First-principles data

Compound & Symmetry & Functional & Result & measured \\
\hline
zinc bromide (ZnBr$_{2}$) & I4$_{1}$/acd & LAK & cell length a 11.399 Å; lattice parameter c 22.155 Å & a = 11.434, c = 21.8 Å \\
cesium arsenide (Cs$_{3}$As) & P6$_{3}$cm & revPBE+D3 & cell length a 10.888 Å; lattice parameter c 11.256 Å & a = 10.783, c = 11.147 Å (single crystal, 293 K, single-crystal X-ray diffraction) \\
D022 VPt$_{3}$ & - & PBEsol & cell length a 3.842 Å; lattice parameter c 7.812 Å & a = 3.846, c = 7.796 Å \\
wurtzite indium nitride & - & optB86b-vdW & cell length a 3.556 Å; lattice parameter c 5.753 Å & a = 3.544, c = 5.718 Å (wurtzite) \\
chalcopyrite TlCuSe$_{2}$ & - & r²SCANh & cell length a 5.864 Å; lattice parameter c 11.842 Å & a = 5.844, c = 11.65 Å (chalcopyrite, 298 K, low-temperature form) \\
cerium monosulfide (CeS) & Fm$\bar{3}$m & r²SCAN+D3 & cell length a 5.775 Å & a = 5.763 Å (NaCl type) \\
marcasite-type RuSb2 & Pnnm & rVV10 & cell length a 6.078 Å; unit-cell edge length b 6.832 Å; lattice parameter c 3.270 Å & a = 5.951, b = 6.674, c = 3.179 Å (diffraction, on the paper's own axes) \\
spinel ZnCr$_{2}$Se$_{4}$ & - & r²SCAN+D4 & cell length a 10.491 Å & a = 10.486 Å (cubic spinel, 50 K, synchrotron X-ray powder diffraction) \\
hexagonal tantalum disilicide & - & PBE+D3 & cell length a 4.747 Å; lattice parameter c 6.541 Å & a = 4.782, c = 6.569 Å (CrSi2 type, hexagonal) \\
perovskite sodium magnesium fluoride & Pnma & MS2 & cell length a 5.479 Å; unit-cell edge length b 7.622 Å; lattice parameter c 5.323 Å & a = 5.482, b = 7.644, c = 5.338 Å (150 K, diffraction, on the paper's own axes) \\
Bi$_{3}$O$_{4}$Cl & C2/c & B3LYP & cell length a 20.049 Å; unit-cell edge length b 5.809 Å; lattice parameter c 5.871 Å; unit-cell angle β 106.00 degrees & - \\
NaInSe2 & R-3m & r²SCAN+D3 & cell length a 3.973 Å; lattice parameter c 20.643 Å & a = 3.972, c = 20.89 Å (powder, X-ray diffraction) \\
Ru$_{2}$VGe & Fm$\bar{3}$m & PBE+D3 & cell length a 5.962 Å & - \\
Zn$_{2}$MoO$_{4}$(SeO$_{3}$) & P2$_{1}$ & r²SCAN+D4 & cell length a 5.141 Å; unit-cell edge length b 8.220 Å; lattice parameter c 7.175 Å; unit-cell angle β 98.44 degrees & - \\
half-Heusler ZrNiSn & F-43m & rVV10 & cell length a 6.192 Å & a = 6.109 Å (neutron powder diffraction) \\
alpha-CdSO4 & Pmn21 & PBE+D3 & cell length a 6.576 Å; unit-cell edge length b 4.755 Å; lattice parameter c 4.794 Å & a = 6.558, b = 4.698, c = 4.719 Å (diffraction, on the paper's own axes) \\
Eu2O2(SO4) & C2/c & vdW-DF2 & cell length a 14.143 Å; unit-cell edge length b 4.297 Å; lattice parameter c 8.367 Å; unit-cell angle β 107.63 degrees & - \\
smithsonite (ZnCO3) & R-3c & LDA & cell length a 4.606 Å; lattice parameter c 14.549 Å & a = 4.66, c = 15.02 Å (smithsonite) \\
SmScO3 & Pnma & rev-vdW-DF2 & cell length a 5.780 Å; unit-cell edge length b 7.962 Å; lattice parameter c 5.515 Å & a = 5.758, b = 7.975, c = 5.531 Å (diffraction, on the paper's own axes) \\
Nb$_{3}$Se$_{5}$Cl$_{7}$ & P2$_{1}$/m & revPBE+D3 & cell length a 7.342 Å; unit-cell edge length b 12.560 Å; lattice parameter c 7.970 Å; unit-cell angle β 106.31 degrees & - \\
Tl$_{4}$CdI$_{6}$ & P4/mnc & HSE06+D3 & cell length a 9.001 Å; lattice parameter c 9.571 Å & a = 9.229, c = 9.605 Å (293 K, diffraction) \\
zircon-type lutetium orthovanadate & - & BEEF-vdW & cell length a 7.121 Å; lattice parameter c 6.298 Å & a = 7.024, c = 6.229 Å (zircon-type, single crystal, 296 K, single-crystal X-ray diffraction) \\
cubic Laves phase NbCr$_{2}$ & - & SCAN & cell length a 6.896 Å & a = 6.99 Å \\
rubidium tetrachloroaurate (RbAuCl$_{4}$) & C2/c & r²SCAN+D4 & cell length a 12.385 Å; unit-cell edge length b 5.829 Å; lattice parameter c 9.930 Å; unit-cell angle β 101.52 degrees & b = 5.902 Å (crystal structure determination, on the paper's own axes) \\
MnP-type NiSi & Pnma & r²SCAN+rVV10 & cell length a 5.094 Å; unit-cell edge length b 3.349 Å; lattice parameter c 5.541 Å & a = 5.175, b = 3.332, c = 5.609 Å (diffraction, on the paper's own axes) \\
alpha-tungsten carbide & - & r²SCAN+rVV10 & cell length a 2.907 Å; lattice parameter c 2.833 Å & a = 2.906, c = 2.838 Å (hexagonal, X-ray diffraction) \\
rutile magnesium fluoride & P4$_{2}$/mnm & HSE06+D3 & cell length a 4.601 Å; lattice parameter c 3.035 Å & a = 4.64, c = 3.06 Å (rutile) \\
NaCl-type thorium monosulfide & - & MS2 & cell length a 5.677 Å & a = 5.685 Å (X-ray diffraction) \\
indium fluoride (InF$_{3}$) & R$\bar{3}$c & r2SCAN & cell length a 5.291 Å; lattice parameter c 14.607 Å & a = 5.419, c = 14.43 Å (VF3 type) \\
Nd4InSbS9 & P43212 & RPBE & cell length a 10.412 Å; lattice parameter c 28.375 Å & a = 10.072, c = 27.829 Å (293 K, diffraction) \\
K2CuGa3Se6 & C2/c & vdW-DF-cx & cell length a 11.015 Å; unit-cell edge length b 11.033 Å; lattice parameter c 20.833 Å; unit-cell angle β 97.62 degrees & - \\
C15 TaCo$_{2}$ & Fd$\bar{3}$m & r²SCAN+D3 & cell length a 6.724 Å & a = 6.72 Å (β, C15 Cu2Mg type, high-temperature phase) \\